{"formula": "Ga4Sb3P", "sg": "P-43m", "case": "-4.5% uniaxial strain along [111]", "xc": "r2SCAN", "density of states within about 0.2 eV of the Fermi energy [states/eV per atom]": 0.018, "E_strain [meV per atom]": 19.48, "uniaxial stress (tension positive) [GPa]": -5.186}
{"formula": "tetragonal zinc diphosphide", "case": "+1.5% shear strain between [001] and [100]", "xc": "r2SCAN", "lowest optical phonon frequency at Γ (imaginary shown as negative) [cm^-1]": 60.20, "relative permittivity ε_r (electronic contribution, averaged over directions)": 9.014, "static refractive index n(0) averaged over directions": 3.002, "experiment": "unstrained ZnP2 (P41212): refractive index 3.115 (single crystal, at 632.8 nm, along c, 293 K)"}